Simulation summary

We ran DD-RSH-CAM with spin-orbit coupling on orthorhombic RbLiBeF<sub>4</sub> in Pna2<sub>1</sub> and found that its calculated band gap is 13.98 eV. When tetragonal ScNi<sub>2</sub>Al<sub>3</sub> in P4/mmm is calculated with r2SCAN, the net magnetization is 0.00 μ_B/atom. We ran PBEsol on spinel MgIn2O4 in Fd-3m and found that its formation energy per atom is -1.93 eV per atom. When monoclinic FeTiMoSe<sub>4</sub> in Cm is calculated with r2SCAN, the atomic volume is 19.9 Å3/atom. When AgTe3 in Im-3m is calculated with r²SCAN+rVV10, the formation energy per atom is -0.02 eV per atom. When hexagonal MnPtIn in P6<sub>3</sub>/mmc is calculated with r2SCAN, the max. atomic moment is 4.17 Bohr magnetons, the saturation magnetization is 0.94 T, the unsigned degree of spin polarisation at E<sub>F</sub> is 4 % and the E(lowest non-FM order) − E(FM) is 35 meV per magnetic atom. When trigonal EuCd<sub>2</sub>As<sub>2</sub> in P-3m1 is calculated with r2SCAN, the B<sub>0</sub> is 54 GPa. Experimentally, it has a bulk modulus of 60 GPa (powder, room-temperature synchrotron XRD in neon to 34.6 GPa). When Li2CoW2O8 in P-1 is calculated with r²SCAN+U, the net magnetization is 0.00 μ_B/atom. We ran derived from G₀W₀@HSE06 on trigonal KTlTeCl<sub>6</sub> in P312 (start: HSE06) and found that its G0W0 correction to the HSE06 band gap is 1.28 eV. We ran r2SCAN on hexagonal Zr<sub>3</sub>Ti<sub>3</sub>B<sub>2</sub>S<sub>4</sub> in P-6m2 and found that its shear modulus μ is 111 GPa and its Young's modulus is 267 GPa. When CdMn3O4 in P-43m is calculated with r²SCAN+U, the stabilization energy of the most stable spin configuration found, collinear or not, relative to the trial's own configuration is 10.8 meV per magnetic atom, the non-collinear energy gain ΔE at fixed cell and atomic positions is 12.2 meV per magnetic atom, the relative spin angle θ for the closest neighbors that are not collinear is 124 deg, the energy gain of noncollinear order over the lowest collinear state is 9.4 meV per magnetic atom, the energy gain of noncoplanar order over the lowest coplanar or collinear state is 0.0 meV per magnetic atom and the ΔE = E(FM) − E(lowest order, noncollinear included) is 111 meV per magnetic atom. We ran r2SCAN on cubic TlHgTi6N2 in Fm-3m, no. 225 and found that its atomic volume is 14.6 Å3/atom. When triclinic Be<sub>6</sub>Nb<sub>2</sub>VN<sub>9</sub> in P1 is calculated with r2SCAN, the calculated min. direct gap is 2.54 eV. When orthorhombic KZrTiF<sub>7</sub> in Cmcm is calculated with r2SCAN, the formation energy per atom is -3.64 eV per atom. We ran PBE on tetragonal SrMnFe<sub>3</sub>As<sub>3</sub> in P4/nmm and found that its calculated band gap is 0.00 eV. When Lu2CdTiO6 in Cm is calculated with r2SCAN, the net magnetization is 0.00 μ_B/atom.